Computed values

[DFT-PBEsol] GaN(10-10) slab, 5.6 Å slab: EA = 4.0 eV [measured: electron affinity 4.06 eV ((10-10) face, scanning tunnelling spectroscopy in vacuum)]
[DFT-PBEsol] cubic Ru3Pt(111) slab (Pm-3m, no. 221), 4.4 Å slab: computed energy gap = 0.0 eV
[RPBE] orthorhombic OsPtO4(010) slab (Cmmm, no. 65), 9.7 Å slab: WF = 6.0 eV
[HSE06@PBE] GeSiO4 (Pmn21): computed energy gap = 4.9 eV
[DFT-PBE] tetragonal LiCuH2 (I-42d, no. 122): average volume per atom = 9 Å³ per atom
[DFT-PBEsol] PbS2 (I4/mcm), (100) surface, 9.1 Å film: ionization potential = 4.5 eV
[PET-MAD-S 1.6+D3(BJ) (machine-learned potential)] trigonal Ga3As2Sb (P3m1, no. 156): average volume per atom = 24 Å³ per atom
[PET-OMAD-S (machine-learned potential)] B2NP (R3m), (11-20) surface, 4.4 Å film: surface energy per unit area = 1.1 J/m2
[DFT-PBEsol] tetragonal Fe2Co3Ni3 (P-4m2, no. 115), Al replacing Co (next to 4 Co, 4 Fe and 4 Ni), 8.33% Al-doped: a-axis length = 3.522 angstrom, unit-cell edge length c = 6.855 angstrom, mean distance between the dopant and its 12 nearest neighbours = 2.503 angstrom, change in average atomic volume = 0.668 %
[RPBE] tetragonal Na6PbO5 (I4mm, no. 107), Cd replacing Na (4-fold site), 16.7% Cd-doped (remark: doubtful): cell spin magnetic moment = 0.405 μ_B, largest local magnetic moment (spin contribution) = 0.088 μ_B
[DFT (LDA)] monoclinic In8TeSeS6 (Cm, no. 8): computed largest energy gap near the Fermi level = 1.112 eV, computed gap between the highest occupied and lowest unoccupied levels = 1.112 eV
[DFT-PBEsol] Ba2SnTiO6 (Fm-3m), Nb substituting for Ti, 1 in 4 (remark: doubtful: it includes the strain energy of another functional's geometry): energy of substitution = 2.0 eV
[DFT (LDA)] monoclinic SnPtS2Se2 (P2/m, no. 10), freestanding sheet, 2 layers thick: ionization potential = 6.0 eV
[DFT-PBE] hexagonal ZrRuP(10-10) slab, 16.7 Å slab: density of states within about 0.2 eV of the Fermi energy = 0.650 states/eV per atom
[DFT-PBEsol] trigonal GeSi4C (P3m1, no. 156), neutral Si vacancy (site 3 of 4), vs. pure elements, 24 atoms/cell: defect formation enthalpy ΔHf = 2.5 eV
[PET-OMat-S (machine-learned potential)] Bi4SeTe5, neutral Bi vacancy (next to 2 Se and 4 Te) in a sheet, vs. pure elements, 20 atoms/cell (remark: doubtful: the cell, or its vacuum, may be too small for this result): defect formation enthalpy ΔHf = 1.6 eV
[DFT (LDA)] CdS, (11-20)-oriented film, ≈8 Å thick, S → Se substitution at the outermost S sites: ionization potential = 6.2 eV
[MACE-MPA-0 (machine-learned potential)] tetragonal Ga2AsBi (P-4m2, no. 115), neutral antisite As on the Bi sublattice, vs. pure elements, 32 atoms/cell: defect formation enthalpy ΔHf = -0.6 eV
[r²SCAN+SOC] Pd(111) slab, 13.4 Å slab (remark: doubtful: it includes the strain energy of another functional's geometry): surface energy per unit area = 1.6 J/m2 [measured: Pd (fcc, Fm-3m): mean surface energy 2.1 J/m²]
[MEAM (force field)] Fe2Mn (I4/mmm), (001) surface, 21.1 Å film: surface energy per unit area = 2.3 J/m2
[rVV10] hexagonal BN (P-6m2, no. 187), freestanding sheet, layer count 1: formation energy = -1.3 eV atom⁻¹
[DFT-PBEsol] orthorhombic InGa2As3(010) slab (Imm2, no. 44), 6.2 Å slab: EA = 4.7 eV
[DFT (LDA)] rhombohedral SnBiSbTe4 (R3m, no. 160), freestanding sheet, 2 layers thick: EA = 4.5 eV
[PBE+D3(BJ)] CdSn3O4, Al replacing Sn (site 1 of 2) in a sheet, 8.33% Al-doped (remark: doubtful: the average over energy may be far from the value at the Fermi level itself, and can even change the other way): density of states within about 0.4 eV of the Fermi energy = 0.128 states/eV per atom